DD-RSH-CAM gives Zn4HfSnO8 (P2/m) a theoretical widest gap near the Fermi level of 4.866 eV and a theoretical gap between filled and empty levels of 4.866 eV.
r²SCAN predicts that AgInS2 (R3m) has a theoretical widest gap near the Fermi level of 1.010 eV and a theoretical gap between filled and empty levels of 1.010 eV. When AgInS2 (phase not stated) is measured, the band gap is 1.9 eV.
r²SCAN gives silver substituting for silicon in beta-Sr2SiO4 (P21/c) (1/4 substitution) a theoretical widest gap near the Fermi level of 2.927 eV and a theoretical gap between filled and empty levels of 0.814 eV.
HSE06 predicts that strontium substituting for barium (4-fold site) in palmierite-type Ba3Nb2O8 (R-3m) (1/6 substitution) has a theoretical widest gap near the Fermi level of 6.075 eV and a theoretical gap between filled and empty levels of 6.075 eV.
PBEsol gives a neutral niobium vacancy defect in Bi3NbO7 (C2221) (simulation box of 44 atoms) a theoretical widest gap near the Fermi level of 1.446 eV and a theoretical gap between filled and empty levels of 0.000 eV.
DSH predicts that lithium substituting for mercury in Mg3Cd2HgTe6 (P3m1) (1/4 substitution) has a theoretical widest gap near the Fermi level of 1.723 eV and a theoretical gap between filled and empty levels of 0.000 eV.
r2SCAN+rVV10 gives sulfur substituting for oxygen (site 3 of 3) in BaMnO3 (R3m) (1/18 substitution) a theoretical widest gap near the Fermi level of 1.317 eV and a theoretical gap between filled and empty levels of 1.317 eV.
r²SCAN predicts that sulfur substituting for nitrogen (next to 1 B) in GaB3N3P (P3m1) (S doping level: 8.33%) has a theoretical widest gap near the Fermi level of 0.838 eV and a theoretical gap between filled and empty levels of 0.000 eV.
HSE06 gives Na3MoCl6 (P-31c) a theoretical widest gap near the Fermi level of 3.740 eV, a theoretical gap between filled and empty levels of 3.740 eV and a largest spin moment on one atom of 2.315 μB.
HSE06 predicts that oxygen substituting for sulfur in Ag2Al2STe3 (C2) (1/4 substitution) has a theoretical widest gap near the Fermi level of 2.225 eV and a theoretical gap between filled and empty levels of 2.225 eV.
PBEsol predicts that chalcopyrite MgSiAs2 has a theoretical widest gap near the Fermi level of 1.042 eV and a theoretical gap between filled and empty levels of 1.042 eV. When MgSiAs2 (I-42d) is measured, the band gap is 1.83 eV.
HSE06 gives K2NiF4-type Ca2SiO4 (I4/mmm) a theoretical widest gap near the Fermi level of 6.145 eV and a theoretical gap between filled and empty levels of 6.145 eV.
HSE06 gives platinum substituting for silicon in MgSiO3 post-perovskite (1/6 substitution) a theoretical widest gap near the Fermi level of 4.370 eV and a theoretical gap between filled and empty levels of 4.370 eV. As measured, undoped MgSiO3 (enstatite, Pbca) has a band gap of 8.8 eV (300 K, normal-incidence specular reflectance).
HSE06 predicts that a neutral palladium vacancy defect in PdFeCl4 (I-4) (simulation box of 24 atoms) (remark: doubtful: the result may owe much to the strain of another method's geometry) has a theoretical widest gap near the Fermi level of 0.565 eV and a theoretical gap between filled and empty levels of 0.520 eV.
HSE06 gives fluorine substituting for oxygen (4-fold site) in Ba2LaSbO6 (C2/m) (1/24 substitution) a theoretical widest gap near the Fermi level of 3.725 eV and a theoretical gap between filled and empty levels of 0.000 eV.
r2SCAN+rVV10 predicts that AgCuAsO4 (I-4) has a theoretical widest gap near the Fermi level of 0.475 eV and a theoretical gap between filled and empty levels of 0.475 eV.
r2SCAN0 predicts that TlTaF6 (R-3) has a theoretical widest gap near the Fermi level of 6.951 eV and a theoretical gap between filled and empty levels of 6.951 eV.
HISS gives nitrogen substituting for oxygen in Sr3CaIrO6 (R-3c) (1/24 substitution) (remark: doubtful: the cell isn't fully relaxed) a theoretical widest gap near the Fermi level of 2.351 eV, a theoretical gap between filled and empty levels of 2.351 eV, a net spin moment of the cell of 5 μB and a largest spin moment on one atom of 0.699 μB.
DD-r2SCANH predicts that sulfur substituting for tellurium in InSiTe3 (P-31m) (1/18 substitution) has a theoretical widest gap near the Fermi level of 1.089 eV and a theoretical gap between filled and empty levels of 1.089 eV.
HSE06 predicts that P substituting for S (site 1 of 3) in Cu2CdSnS4 (Pmn21) (1 in 16) has a theoretical widest gap near the Fermi level of 0.990 eV and a theoretical gap between filled and empty levels of 0.000 eV. Measurements on undoped Cu2CdSnS4 (stannite, I-42m) find a band gap of 1.24 eV (300 K, direct, average or recommended value).
r2SCAN0 gives a neutral fluorine vacancy defect (site 3 of 4) in KHTeOF4 (P21) (simulation box of 32 atoms) (remark: doubtful) a theoretical widest gap near the Fermi level of 3.385 eV.
HISS predicts that a neutral lanthanum-on-scandium antisite defect in LaScO3 (P21/m) (simulation box of 30 atoms) has a theoretical widest gap near the Fermi level of 5.674 eV and a theoretical gap between filled and empty levels of 5.674 eV. In experiments on undoped LaScO3 (Pnma), the band gap is 6.0 eV (onset of optical conductivity).
HISS+SOC gives Ca5H5BrCl9 (P1) (intermediate pair) a theoretical widest gap near the Fermi level of 7.633 eV and a theoretical gap between filled and empty levels of 7.633 eV.
HSE06 predicts that a neutral sulfur vacancy defect in MnIn2S2Se2 (C2) (simulation box of 35 atoms) has a theoretical widest gap near the Fermi level of 2.279 eV, a theoretical gap between filled and empty levels of 2.279 eV, a net spin moment of the cell of 25 μB and a largest spin moment on one atom of 4.471 μB.
r²SCAN gives a 2D sheet of Hf4TiSSe9 a theoretical widest gap near the Fermi level of 0.673 eV and a theoretical gap between filled and empty levels of 0.673 eV.
HSE06 predicts that the neutral phosphorus self-interstitial in GaAl5P3As3 (Pm) (simulation box of 24 atoms) has a theoretical widest gap near the Fermi level of 0.673 eV and a theoretical gap between filled and empty levels of 0.000 eV.
HSE06 gives a neutral aluminum-on-gallium antisite defect (site 2 of 3) in Cu4Ga3AlO8 (P2/m) (simulation box of 32 atoms) a theoretical widest gap near the Fermi level of 2.771 eV and a theoretical gap between filled and empty levels of 2.771 eV.
DD-r2SCANH predicts that SrMg2H6 (P4/mmm) has a theoretical widest gap near the Fermi level of 5.013 eV and a theoretical gap between filled and empty levels of 5.013 eV.
r2SCAN+rVV10 gives a neutral scandium vacancy defect (next to 3 Se and 3 Te) in ScSbSe2Te (P1) (simulation box of 40 atoms) a theoretical widest gap near the Fermi level of 0.391 eV and a theoretical gap between filled and empty levels of 0.000 eV.
PBEsol gives chlorine substituting for tellurium (site 2 of 2) in Cd5SeTe4 (Cm) (1/12 substitution) a theoretical widest gap near the Fermi level of 0.422 eV and a theoretical gap between filled and empty levels of 0.000 eV. Measurements on undoped Cd5SeTe4 (alloy, F-43m) find a band gap of 1.43 eV (photoluminescence).
DD-r2SCANH predicts that Se substituting for Cd in CdIn2O4 (I41/amd) (1 in 4) (remark: doubtful) has a theoretical widest gap near the Fermi level of 1.797 eV.
PBE0@PBE predicts that a neutral He interstitial in MgTe (Imm2) (under +0.5% of biaxial strain in the (110) plane, 32-atom cell) has a theoretical widest gap near the Fermi level of 3.958 eV and a theoretical gap between filled and empty levels of 3.958 eV. Measurements on undoped MgTe (phase not stated) find a band gap of 3.6 eV.